Computed values

Compound; Symmetry; System; Functional; Remark; Result; experiment
hexagonal C2MgSTi4; P-6m2, #187; temperature: 300; self-consistent phonons (a learned potential corrected by PBEsol, on DFT's structure as the potential relaxed it when warm); -; "lowest static phonon frequency in the superlattice at 300 K (SCPH, PBEsol-corrected potential) 26 cm^-1; static frequency of the softest cell-doubling phonon at 300 K (SCPH, PBEsol-corrected potential) 26 cm^-1; lowest optical phonon frequency at Γ in the static limit at 300 K from SCPH with a PBEsol-corrected interatomic potential 104 cm^-1; 300 K anharmonicity metric σ computed by SCPH with a machine-learned force field corrected to PBEsol 0.15; volume per atom at 300 K (SCPH, PBEsol-corrected ML potential) 13.81 Å³/atom; vibrational free energy at 300 K (SCPH, PBEsol-corrected ML potential) 41.5 meV per atom"; -
tetragonal CsAuI3 perovskite; I4/mmm; -; r2SCAN+rVV10; or more; electron effective mass in the heaviest direction 50 m_e; -
orthorhombic CuK2P; Cmcm, #63; temperature: 300; Boltzmann equation in PET-MAD, on a structure that the potential relaxed and DFT didn't; -; "orientationally averaged κph at T = 300 K from the BTE with MLIP force constants 1.35 W m⁻¹ K⁻¹; largest principal value of the lattice thermal conductivity tensor at 300 K (machine learning interatomic potential, phonon BTE) 1.48 W m⁻¹ K⁻¹; smallest eigenvalue of κ_lat (ML potential, phonon BTE, T = 300 K) 1.22 W m⁻¹ K⁻¹; κL,max/κL,min at 300 K (MLIP, BTE) 1.21; mean phonon thermal conductivity κph at 300 K for isotopically pure material (Boltzmann transport, machine-learned force field) 1.36 W m⁻¹ K⁻¹; average phonon linewidth as a percentage of frequency at 300 K from a BTE calculation with a machine learning potential (MLP) 4.4 %"; -
orthorhombic TeZn; Cmcm, #63; -; r2SCAN+rVV10; -; formation energy from the elements -0.26 eV/atom; TeZn (F-43m): formation enthalpy = -117.57 kJ/mol, or -0.60927 eV/atom
orthorhombic H4RhY; Cmcm, #63; -; r²SCAN; -; "mass density 5.96 g/cm³; energy relative to the most stable decomposition products 5 meV per atom; atomisation energy per atom 3.74 eV/atom; D(EF) 0.22 per eV per atom"; -
triclinic F3SbSeSn; P1, #1; -; r²SCAN; -; "mass density 4.80 g/cm³; atomisation energy per atom 3.58 eV/atom"; -
orthorhombic HfNbSi; Pnma, #62; -; r2SCAN with the coupling to phonons; -; electronic heat capacity coefficient γel (r2SCAN functional) 5.13 mJ/(mol K²); -
monoclinic BiO4Ta; C2/c, #15; -; r2SCAN+rVV10; -; formation energy from the elements -2.44 eV/atom; -
Ti2AsPo2; R-3m; -; r²SCAN; -; intrinsic resistivity at 300 K 62.4 μΩ-cm; -
tetragonal LuSb2Y; P4/mmm, #123; -; r2SCAN+rVV10; -; computed bandgap energy 0.00 eV; -
rhombohedral BaO6SnTi2; R3m, #160; -; r²SCAN; without LO-TO splitting; highest-frequency Γ mode without LO–TO splitting 798 cm^-1; -
CsTi2As2H; P4/mmm; -; r2SCAN+rVV10; the magnetic order is undecided; "max. atomic moment 0.27 μ_B; spontaneous magnetization 0.08 T; modulus of the electron spin polarization P(EF) 56 %; magnetic energy difference ΔE = E_other − EFM (lowest-energy other order) 0.0 meV per magnetic atom"; -
trigonal BeHLi2Sb; P3m1, #156; -; HSE06; -; "computed minimum direct band gap 2.37 eV; mass density 3.01 g/cm³"; -
monoclinic I11Na7Sn2; C2/m, #12; -; r²SCAN; -; mean atomic volume 37.6 Å³/atom; -
monoclinic Co9Li3O18Y2; C2/m, #12; -; r²SCAN; -; "high-frequency relative permittivity 6.01; min. optical phonon freq. (Γ point) 71 cm^-1; frequency of the highest optical mode at the Γ point (LO–TO splitting included) 688 cm^-1"; -
tetragonal HHfTc; P4/mmm, #123; -; PBEsol; -; net spin moment 0.00 μ_B/atom; -
eitelite C2MgNa2O6; -; -; r2SCAN, of the electrons alone, at long wavelengths; -; "index of refraction 1.553; birefringence 0.149"; refractive index = 1.45 (at 589 nm, along c)
monoclinic RbSbSn3Te5; Cm, #8; -; HSE06; -; computed bandgap energy 0.37 eV; -
cubic O6ReSr2Ta; Fm-3m, #225; -; r²SCAN; -; mean atomic volume 12.8 Å³/atom; -
trigonal BaNO2Ta; P3_1, #144; -; r²SCAN; -; net spin moment 0.00 μ_B/atom; -
cubic AlNi2Sc; Fm-3m, #225; -; r2SCAN, from the optical spectrum; -; plasma frequency ωp of the free electrons 5.41 eV; -
orthorhombic InNb4Ti; Cmmm, #65; -; r2SCAN with the coupling to phonons; -; electronic heat capacity coefficient γel (r2SCAN functional) 22.41 mJ/(mol K²); -
triclinic MoO8Tl4W; P1, #1; -; r2SCAN+rVV10; -; mean atomic volume 18.7 Å³/atom; -
tetragonal BaN2; I4/mmm, #139; -; r2SCAN+rVV10; -; net spin moment 0.00 μ_B/atom; -